Crystal; Space group; Case; Functional; Remark; Result; expt.
Nb2RuPt3 intermetallic; R-3m; -; PET-OMat-S (machine-learned potential); -; energy of formation -0.24 eV/atom; -
Zn2Cd2SeTe3; R3m; 4 + 4 superlattice; CAM-B3LYP; -; theoretical band gap 3.70 eV; -
MnSeS; P-3m1; 4 + 4 superlattice; mBEEF; -; net moment 1.00 μB/atom; -
CsRbAg2Cd2Se4; P-4m2; 1 + 1 superlattice; MACE-MPA-0+D3(BJ) (machine-learned potential); -; volume 27.8 Å³/atom; -
CrFePt6 intermetallic; P4/mmm; 1 + 1 superlattice; MS-B86bl; -; energy of formation -0.30 eV/atom; -
tantalum tungsten arsenide (TaWAs2); P21/c; 2 + 2 superlattice; DFT-PBEsol; -; density of states within about 0.4 eV of the Fermi level 0.458 states/eV per atom; -
Cu2GeTeSe2; Cmc21; -; PBEsol+D3(BJ); -; "reflectance at 589 nm 36.90 %; refractive index at 589 nm 3.249; extinction coefficient at 589 nm 1.594; refractive index at 193 nm 1.948; extinction coefficient at 193 nm 2.205"; -
Ti2SeS; P-6m2; 1 + 1 superlattice; DFT (r2SCAN); -; density of states within about 0.4 eV of the Fermi level 0.636 states/eV per atom; -
FeRuNi2Au4 intermetallic; P4mm; 1 + 1 superlattice; PET-OMat-S (machine-learned potential); -; "shear modulus (Hill average) 38.83 GPa; Young's modulus (Hill average) 107.6 GPa; elastic constant C11 233.3 GPa; elastic constant C12 116.6 GPa; elastic constant C13 134.8 GPa; elastic constant C33 175.2 GPa"; -
U2CuAuSn2 intermetallic; P-6m2; 1 + 1 superlattice; MACE-MPA-0 (machine-learned potential); -; volume 21.3 Å³/atom; -
Ti2Pd2SiGe; Pmc21; 4 + 4 superlattice; DFT (r2SCAN); -; mean distance from Ge to its 9 nearest neighbours 2.619 Å; -
niobium selenide (NbSe); P-6m2; -; DFT (r2SCAN); -; energy of formation -0.68 eV/atom; -
holmium titanium germanide (HoTiGe); P4/nmm; -; DFT (r2SCAN); doubtful; volume 20.8 Å³/atom; volume 20.30 Å³/atom (diffraction)
barium strontium nickel sulfide (BaSrNi2S6); P-6m2; 1 + 1 superlattice; DFT-PBEsol; -; "density of states within about 0.4 eV of the Fermi level 0.542 states/eV per atom; highest zone-centre vibration of the computed cell 359.9 cm⁻¹"; -
TaNbMo8 intermetallic; P4/n; 2 + 2 superlattice; SG4; -; energy of formation -0.09 eV/atom; -
Zr2V2GeSi; P4mm; -; mBEEF; -; theoretical band gap 0.00 eV; -